C₈H₁₀Br₃NO₈Pb (P1̄, no. 2); r2SCAN+rVV10; electrons per atom (filled shells, Pb 6p) 0.9; band centre from the valence band top (filled shells, Pb 6p) -4.28 eV; electrons per atom (filled shells, C 2p) 2.4; band centre from the valence band top (filled shells, C 2p) -6.07 eV; electrons per atom (filled shells, O 2p) 4.8; band centre from the valence band top (filled shells, O 2p) -4.81 eV
Li5SbO5 (C2/m); r2SCAN with spin–orbit coupling; valence spin splitting 0.00 meV; valence spin splitting coefficient α 0.00 eV Å; conduction spin splitting 0.00 meV; conduction spin splitting coefficient α 0.00 eV Å
Cs₃PbU₃Se₈ (R3̄m, no. 166); r2SCAN+rVV10; energy of formation -1.49 eV/atom
ordered Mg₀.₅Cd₀.₅S (P3m1, no. 156); r2SCAN shifted to the HSE06 gap; refractive index at long wavelengths 2.30; electronic permittivity 5.30; refractive index at 589 nm 2.43; birefringence at long wavelengths 0.127; birefringence at 589 nm 0.154; onset of direct absorption at 1 per μm 2.75 eV
Zr2AuZn (Amm2); r2SCAN meta-GGA; electrons per atom (filled shells, Zr 4d) 3.2; band centre from the Fermi level (filled shells, Zr 4d) -1.70 eV; electrons per atom (filled shells, Au 5d) 9.5; band centre from the Fermi level (filled shells, Au 5d) -5.40 eV; electrons per atom (filled shells, Zn 3d) 9.9; band centre from the Fermi level (filled shells, Zn 3d) -7.34 eV
Sn₃PSe₂ (I4/mmm, no. 139); r2SCAN+rVV10; colour CIELAB (L*) 85; colour CIELAB (a*) -2; colour CIELAB (b*) 1; colour CIELAB (C*) 3
PtCuAu₂ (P4/mmm, no. 123); r2SCAN meta-GGA; permittivity at 633 nm (ε1) -8.9; permittivity at 633 nm (ε2) 18
Cs₂Th(NO₃)₆ (P2₁/c, no. 14); r2SCAN meta-GGA; volume 15.0 Å³/atom; vs experiment: volume = 14.50 Å³/atom (123 K, diffraction)
CaCu₃Fe₂Sb₂O₁₂ (Pn3̄, no. 201); HSE06 hybrid DFT; calculated least direct gap 3.30 eV; calculated band gap with spin-orbit coupling 3.19 eV
MoPd₉Cu₂ (P4/mmm, no. 123); r2SCAN meta-GGA; states at the Fermi level 0.93 per eV per atom
W₅Ir₆Pt (Immm, no. 71); r2SCAN meta-GGA; states at Fermi level with spin-orbit coupling 0.48 per eV per atom; cohesive energy with spin-orbit coupling 7.05 eV/atom
C₁₅H₁₆N₂O (Cc, no. 9); r2SCAN+rVV10; mean Bader basin volume (C) 9.1 Å³; mean Bader basin volume (H) 6.4 Å³; mean Bader basin volume (O) 18.5 Å³; mean Bader basin volume (N) 12.8 Å³